Computed values

compound	space group	system	measured	theory	remark	volume [Å³ per atom]
ordered Ga0.125Al0.875P	R3m	+2% biaxial strain in the (11-20) plane	-	PBEsol	-	21.0
C40 CrSi2	-	at 1.5 GPa	CrSi2 (P6422) at ambient pressure: volume = 12.02 Å³/atom (diffraction)	optB88-vdW	-	11.9
Ba4Ni9In13	P-6m2	-	-	PBE	-	22.1
AgMn3Fe2O8	R3m	at 3 GPa	-	PBEsol	-	10.3
Al4TeSe2S	P31m	-	-	MACE-MPA-0+D3(BJ) (machine-learned potential)	-	25.3
LuFeSi2	Pnma	-	-	PBE	-	15.2
MgTe	P63mc	+2% uniaxial strain along [11-20]	-	PBEsol	-	33.6
HfZrSi2Se8	Pmm2	at 7.5 GPa	-	PET-OMat-S (machine-learned potential)	-	21.2
Mn2PdCdSb2	Pm	-	-	vdW-DF2	doubtful: the cells may differ in a second way, such as a distortion that only some of them made, so their differences needn't come from the stated change	23.9
B20 NiSi	P2_13	-1% biaxial strain in the (001) plane	unstrained NiSi (Pnma): volume = 12.09 Å³/atom (diffraction)	PET-OMat-S (machine-learned potential)	-	11.4
FeReS4	P2/m	-	-	PBE	-	15.1
Ni2P2S3Se3	R3	-	-	rev-vdW-DF2	-	19.5